Calculated properties

Within DFT-r2SCAN, a (100)-oriented CrFe5Ni6 surface in C2/m, no. 12 (6.1 Å thick film) is found to have a net magnetic moment μ of 1.74 Bohr magnetons per atom.
Within HLE17, a (100)-oriented Cr2MnO8Te surface in Cmmm, no. 65 (9.5 Å thick film) (remark: not the ground state; doubtful: the run may have ended in a false, metastable or unconverged electronic or spin state) is found to have a net magnetic moment μ of 0.53 Bohr magnetons per atom.
Within DFT-r2SCAN, the (10-11) surface of Cr2InCl6 in P-31m (12.7 Å film) is found to have a net magnetic moment μ of 0.78 Bohr magnetons per atom.
A two-dimensional crystal of Cl6MnRh in C2, no. 5 (1 monolayer) was studied in DFT-HSE06, where its net magnetic moment μ equals 0.50 Bohr magnetons per atom.
Within DFT-r2SCAN, Mn2S8Zr3 in C2/m, no. 12 is found to have a net magnetic moment μ of 0.77 Bohr magnetons per atom.
Within DFT-r2SCAN, the (101) surface of RbCo2Se2 in I4/mmm (7.4 Å film) is found to have a net magnetic moment μ of 0.71 Bohr magnetons per atom.
C3FeLa3 in Cmcm, no. 63 was studied in DFT-PBEsol, where its net magnetic moment μ equals 0.06 Bohr magnetons per atom.
Within r2SCAN+rVV10, a (100)-oriented AlFeLa2O6 surface in I4/m, no. 87 (8.1 Å thick film) (remark: not the ground state) is found to have a net magnetic moment μ of 0.50 Bohr magnetons per atom.
AgCo3NbNi in R3m, no. 160 was studied in DFT-HSE06, where its net magnetic moment μ equals 0.80 Bohr magnetons per atom.
Within r2SCAN+rVV10, the (110) surface of Ti2CoCu in P4mm (4.3 Å film) is found to have a net magnetic moment μ of 0.01 Bohr magnetons per atom.
A (110) film of EuIn4 (about 9 Å thick, with Mg for the outermost In) was studied in r2SCAN+SOC, where its net magnetic moment μ equals 1.43 Bohr magnetons per atom.
a (010)-oriented GeMnZr surface in Pnma, no. 62 (3.7 Å thick film) was studied in PBEsol+SOC, where its net magnetic moment μ equals 0.90 Bohr magnetons per atom.
a (110)-oriented FeRu2Ta surface in Fm-3m, no. 225 (6.5 Å thick film) was studied in DFT-r2SCAN, where its net magnetic moment μ equals 1.10 Bohr magnetons per atom.
a (100)-oriented Co3Mo surface in Pmmn, no. 59 (8.0 Å thick film) was studied in DFT-PBEsol, where its net magnetic moment μ equals 0.44 Bohr magnetons per atom.
Within PBEsol+U, ClHNiO in R3m, no. 160 is found to have a net magnetic moment μ of 0.50 Bohr magnetons per atom.
Within DFT-r2SCAN, CoGaHfNi in F-43m, no. 216 is found to have a net magnetic moment μ of 0.49 Bohr magnetons per atom.
Within SCAN+rVV10, a film, in (001) orientation, of RbSe2Ti (around 8 Å in thickness, indices relative to the ordered structure's axes, outermost Se exchanged for S) is found to have a net magnetic moment μ of 0.25 Bohr magnetons per atom.
a (110)-oriented Co2CuPt2 surface in Imm2, no. 44 (8.5 Å thick film) was studied in DFT-HSE06 (remark: doubtful: the run may have ended in a false, metastable or unconverged electronic or spin state), where its net magnetic moment μ equals 0.95 Bohr magnetons per atom.
Within DFT-PBEsol, the (010) surface of Sr2FeO3 in Immm (7.6 Å film) is found to have a net magnetic moment μ of 0.50 Bohr magnetons per atom.
a (010)-oriented CuNiRu surface in Imm2, no. 44 (7.2 Å thick film) was studied in DFT-PBEsol, where its net magnetic moment μ equals 0.38 Bohr magnetons per atom.
F6FeY in C2/m, no. 12 was studied in SCAN+rVV10, where its net magnetic moment μ equals 0.62 Bohr magnetons per atom.
NiPt2 in I4/mmm, no. 139 was studied in DFT-PBEsol, where its net magnetic moment μ equals 0.45 Bohr magnetons per atom.
Within DFT-PBEsol, CeSi in Pnma, no. 62 is found to have a net magnetic moment μ of 0.26 Bohr magnetons per atom. In the lab, it shows a saturation moment per atom of 0.875 μB (orthorhombic FeB-type, single crystal).
Within DFT-r2SCAN, a film, in (001) orientation, of MgO4Ru (around 10 Å in thickness, indices relative to the ordered structure's axes, outermost O exchanged for S) is found to have a net magnetic moment μ of 0.33 Bohr magnetons per atom.
Within DFT-PBEsol, a (001)-oriented CoFeNi3 surface in Cmcm, no. 63 (13.9 Å thick film) is found to have a net magnetic moment μ of 1.29 Bohr magnetons per atom.
Within vdW-DF, CoCu3Ni2Ru in Imm2, no. 44 is found to have a net magnetic moment μ of 0.39 Bohr magnetons per atom.
The (001) surface of Zr2CrN3 in Immm (9.3 Å film) was studied in optPBE-vdW, where its net magnetic moment μ equals 0.51 Bohr magnetons per atom.
A two-dimensional crystal of FeGeOSe in Pca2_1, no. 29 (1 monolayer) was studied in HSEsol (remark: not the ground state), where its net magnetic moment μ equals 1.00 Bohr magnetons per atom.
Within r2SCAN+rVV10, the (10-10) surface of Rb2LiCrI6 in P-3m1 (13.6 Å film) is found to have a net magnetic moment μ of 0.30 Bohr magnetons per atom.
The (001) surface of TiTaO4 in P2/c (7.5 Å film) was studied in DFT-HSE06, where its net magnetic moment μ equals 0.17 Bohr magnetons per atom.
Within DFT-PBEsol, the (101) surface of CoPd4Al5 in P4/mmm (11.6 Å film) is found to have a net magnetic moment μ of 0.02 Bohr magnetons per atom.
CuEuGa2Zn in I2_12_12_1, no. 24 was studied in HISS, where its net magnetic moment μ equals 1.43 Bohr magnetons per atom.